{"compound": "rhombohedral aluminum gallium oxide (Al3GaO6)", "space_group": "R3", "system": "under 8 GPa pressure", "experiment": "Al3GaO6 (alloy, R-3c): band gap = 7.88 eV (film, XPS energy-loss onset)", "method": "GGA-PBEsol", "theoretical band gap [eV]": 5.1}
{"compound": "rhombohedral CoFe intermetallic", "space_group": "R-3m", "experiment": "CoFe (CuZn type, Pm-3m): ordered moment = 3 μB (for Fe, ordered state)", "method": "LAK", "density of states within about 0.2 eV of the Fermi level [states/eV per atom]": 0.718, "mean Fermi velocity [10⁵ m/s]": 3.784, "spin polarisation near the Fermi level [%]": -67.72, "largest spin moment on one atom [μB]": 2.848}
{"compound": "trigonal indium gallium aluminum phosphide (InGaAl2P4)", "space_group": "P3m1", "system": "ordered, space group P3m1, 30% unlike pairs", "method": "GGA-PBEsol", "energy relative to the P3m1 order with 40% unlike pairs [meV/atom]": 0.054}
{"compound": "tetragonal titanium bismuth aluminum oxide (Ti2BiAlO6)", "space_group": "P4/mmm", "system": "under 10 GPa pressure", "method": "MACE-MPA-0 (machine-learned potential)", "volume [Å³ per atom]": 12}
{"compound": "monoclinic K4AgAuSbP", "space_group": "Cm", "method": "GGA-PBEsol", "mean distance from the P site to its 2 nearest neighbours [Å]": 2.401}
{"compound": "perovskite BaZrS3", "system": "under biaxial strain of -3% in the (010) plane", "method": "CHGNet 0.3.0+D3(BJ) (machine-learned potential)", "volume [Å³ per atom]": 24}
{"compound": "trigonal tin germanide (SnGe5)", "space_group": "P3m1", "system": "under 1.5 GPa pressure", "method": "GGA-PBE", "volume [Å³ per atom]": 25}
{"compound": "rhombohedral potassium sodium silver antimonide (KNa4AgSb2)", "space_group": "R-3m", "method": "SevenNet-0+D3(BJ) (machine-learned potential)", "lowest optical phonon at the zone centre (negative if imaginary) [cm⁻¹]": 36.41}
{"compound": "tetragonal lanthanum tantalum oxide (LaTaO4)", "space_group": "P-4m2", "method": "r²SCAN", "density [g/cm³]": 8.471, "mean distance to the nearest neighbour [Å]": 2.159, "lattice constant a [Å]": 3.616, "lattice constant c [Å]": 5.756, "mean distance from the La site to its 4 nearest neighbours [Å]": 2.290}
{"compound": "monoclinic In2GaAlS5O", "space_group": "Cm", "system": "[010] axis strained uniaxially by -1.2%", "method": "r²SCAN", "volume [Å³ per atom]": 19}
{"compound": "rhombohedral GdY intermetallic", "space_group": "R-3m", "system": "using the LaY cell parameters", "method": "WC", "density of states within about 0.2 eV of the Fermi level [states/eV per atom]": 2.091, "mean Fermi velocity [10⁵ m/s]": 2.261, "spin polarisation near the Fermi level [%]": -20.91, "largest spin moment on one atom [μB]": 7.089}
{"compound": "monoclinic In5AlSb4As2", "space_group": "Cm", "method": "PET-OMAD-S (machine-learned potential)", "volume [Å³ per atom]": 31}
{"compound": "monoclinic thallium gallium aluminum phosphide (TlGa2AlP4)", "space_group": "Cm", "system": "under 1.5 GPa pressure", "method": "GGA-PBE", "theoretical smallest direct gap [eV]": 1.160}
{"compound": "rhombohedral Ga4P2AsSb", "space_group": "R3m", "method": "PET-OMat-S (machine-learned potential)", "elastic constant C44 [GPa]": 32.49, "Poisson's ratio (Hill average)": 0.244, "Vickers hardness (empirical estimate) [GPa]": 5.476, "longitudinal speed of sound in a polycrystal [km/s]": 4.774, "transverse speed of sound in a polycrystal [km/s]": 2.779, "elastic Debye temperature [K]": 319.3}
{"compound": "tetragonal tin germanide (SnGe)", "space_group": "I-4m2", "method": "GFN1-xTB (tight binding)", "volume [Å³ per atom]": 29}
{"compound": "hexagonal Be2YN2Cl", "space_group": "P-6m2", "system": "+1.6% (0001) biaxial strain, out-of-plane dimension fixed", "method": "GGA-PBE", "energy relative to the unstrained cell [meV/atom]": 5.643, "mean in-plane stress, positive in tension [GPa]": 5.007}
{"compound": "Hf4SeS3Te4", "system": "atomically thin sheet, in-plane ε_xx = ε_yy = +1%", "method": "GGA-PBE", "remark": "doubtful", "density of states within about 0.2 eV of the Fermi level [states/eV per atom]": 0.154}
{"compound": "orthorhombic hafnium zirconium oxide (Hf3ZrO8)", "space_group": "Pmm2", "system": "under biaxial strain of +2.4% in the (100) plane", "method": "MACE-MPA-0 (machine-learned potential)", "energy relative to the unstrained cell [meV/atom]": 8.491, "mean in-plane stress, positive in tension [GPa]": 4.638}
{"compound": "rhombohedral niobium zirconium oxide (NbZr3O8)", "space_group": "R-3m", "method": "SevenNet-0 (machine-learned potential)", "remark": "without LO-TO splitting", "top optical phonon [cm⁻¹]": 497}
{"compound": "rhombohedral zirconium titanium nitride (ZrTiN2)", "space_group": "R-3m", "system": "[11-20] axis strained uniaxially by -1.2%", "method": "GGA-PBE", "density of states within about 0.2 eV of the Fermi level [states/eV per atom]": 0.405, "energy relative to the unstrained cell [meV/atom]": 1.823, "uniaxial stress, positive in tension [GPa]": -4.457}
{"compound": "rhombohedral GaAlPSb", "space_group": "R3m", "method": "GGA-PBE", "energy of formation [eV per atom]": -0.3}
{"compound": "trigonal aluminum scandium oxide (AlScO3)", "space_group": "P3m1", "method": "r²SCAN", "remark": "doubtful: it includes the strain energy of another functional's geometry", "energy of formation [eV per atom]": -3.4}
{"compound": "Pb5SSe4", "space_group": "I4/mmm", "system": "-2.25% biaxial strain in the (110) plane", "method": "GGA-PBE", "volume [Å³ per atom]": 29}
{"compound": "rhombohedral MgSiN2", "space_group": "R-3m", "method": "PBE+D3(BJ)", "volume [Å³ per atom]": 8}